Computed values

MgCuSSe [R3m] by DFT-r2SCAN → average DOS within approximately ±0.2 eV of the Fermi level 0.610 states/eV per atom
Zr3TiS8 [R-3m], at 4 GPa by PET-MAD-S 1.6+D3(BJ) (machine-learned potential) → volume per atom 20 Å³/atom
Zr5Mo2 [I4/mmm] by r2SCAN+rVV10 → volume per atom 21 Å³/atom
Mg2ZrCu [Cmcm] by TM (remark: doubtful: it includes the strain energy of another functional's geometry) → energy difference ΔE with respect to the I4/mmm phase 87.09 meV/atom
Li2HgSiS3Se [Cm] by DFT-PBEsol → B_0 43 GPa
Cd4Hf3SnO12 [P-1], -3% uniaxial strain along [001] by DFT-PBEsol → computed direct gap E_g,dir 2.178 eV
Sr2Zn3Al5 [P-4m2] by DFT-PBEsol → formation energy per atom -0.2 eV per atom
Fe4Co5 [I4/mmm] by DFT-PBEsol → magnetic moment 2.1 μB per atom
Ba3HfZr2Sb6 [C2/m] by DFT-PBEsol (remark: without LO-TO splitting) → highest-frequency Γ mode without LO–TO splitting 170 cm-1
La9Fe2Sn3 [P-3m1] by DFT-r2SCAN → unit-cell parameter a 7.358 Å, unit cell dimension c 9.044 Å, density 6.727 g/cm^3, average nearest-neighbor distance 2.822 Å
CrCu3 [Pmmn], +2% biaxial strain in the (001) plane, other dimensions held by PBEsol+DMFT → largest screened d-shell local moment in the paramagnetic phase 4.067 μB, largest equal-time local magnetic moment of any d shell 4.190 μB
In3Se4 [R-3m], -3.6% uniaxial strain along [1-100], other dimensions held by DFT (LDA) → average DOS within approximately ±0.2 eV of the Fermi level 0.162 states/eV per atom
InS [Pnnm], +1.12% shear strain between [010] and [100] by r2SCANh → threshold energy for strong absorption (10 per micrometer) 2.819 eV, reflectivity R(λ = 589 nm) 24.86 %, refractive index at 589 nm 2.989, extinction coefficient at 589 nm 0.000, refractive index at 193 nm 2.008, extinction coefficient at 193 nm 2.024
wurtzite CdTe [P63mc], +3% shear strain between [0001] and [11-20] by DFT-PBEsol → directionally averaged hole effective mass (harmonic mean) 0.169 m_0, strain energy 1.110 meV/atom, shear stress 0.355 GPa; vs expt.: unstrained CdTe (F-43m): hole mass = 0.63 m_e
Rh2CoPtAl4 [R-3m], +1% biaxial strain in the (0001) plane by DFT-PBEsol → magnetic moment 0.1 μB per atom
Ga4P3Bi [I-42m] by PET-OMat-S (machine-learned potential) → formation energy per atom -0.2 eV per atom
TaRhCoCu [F-43m] by DFT-r2SCAN → density 12.74 g/cm^3, average nearest-neighbor distance 2.581 Å, unit-cell parameter a 5.961 Å, mean distance between the tantalum site and the 8 closest atoms 2.581 Å
TlZn2I5 [C2] by AM05 → volume per atom 45 Å³/atom
YZnAl [P6_3/mmc], -3.6% biaxial strain in the (0001) plane by SevenNet-0 (machine-learned potential) → volume per atom 21 Å³/atom
zircon-type LuVO4 [I41/amd], +3% biaxial strain in the (001) plane by DFT-HSE06 → computed E_gap 4.6 eV; vs expt.: unstrained LuVO4 (I41/amd): band gap = 3.79 eV (normal-incidence reflectance maximum)
YOCl [Pmmn] by r2SCAN+D3(BJ) → directionally averaged hole effective mass (harmonic mean) 1.785 m_0
MgAl2HfO6 [R3] by DFT-HSE06 → computed E_gap 7.1 eV
InAl5PAs5 [Pmm2] by DFT-r2SCAN → unit-cell parameter a 4.034 Å, length of lattice vector b 4.043 Å, unit cell dimension c 17.14 Å, density 3.893 g/cm^3, average nearest-neighbor distance 2.455 Å
La2Ir3CuGa4 [P-4m2] by PET-OMat-S (machine-learned potential) → single-crystal elastic constant C11 145.8 GPa, single-crystal elastic constant C12 87.85 GPa, single-crystal elastic constant C13 110.6 GPa, single-crystal elastic constant C33 144.5 GPa, single-crystal elastic constant C44 -12.58 GPa
LiO [P63/mmc], started as wurtzite by DFT-r2SCAN → density 2.043 g/cm^3, average nearest-neighbor distance 1.919 Å, unit-cell parameter a 3.324 Å, unit cell dimension c 3.896 Å, shortest interatomic distance involving Li 1.919 Å; vs expt.: LiO (hexagonal, P63/mmc): density = 2.31 g/cm³ (298 K)
Rb2PuO2Cl4 [C2/m] by mBEEF → magnetic moment 0.2 μB per atom
Li2MgBeN2 [R3m] by PET-OMat-S (machine-learned potential) → formation energy per atom -0.7 eV per atom
Ti4Mo3 [Cm], -1% biaxial strain in the (010) plane by EAM (force field) → strain energy 2.186 meV/atom, ⟨σ_∥⟩ (tension positive) -2.110 GPa
BaAl2SnO6 [R-3] by DD-r2SCANH → computed E_gap 6.9 eV
Nb2Ru3IrCo2 [Pmm2] by DFT (LDA) → computed E_gap 0.0 eV
Ca3WO6 [P21/c], +1.2% uniaxial strain along [100] by TASK → computed E_gap 4.1 eV; vs expt.: unstrained Ca3WO6 (P21/c): band gap = 3.6 eV (powder, diffuse reflectance)
Li2MnSiSe4 [I-42m] by DFT-PBEsol (remark: doubtful) → directionally averaged hole effective mass (harmonic mean) 0.705 m_0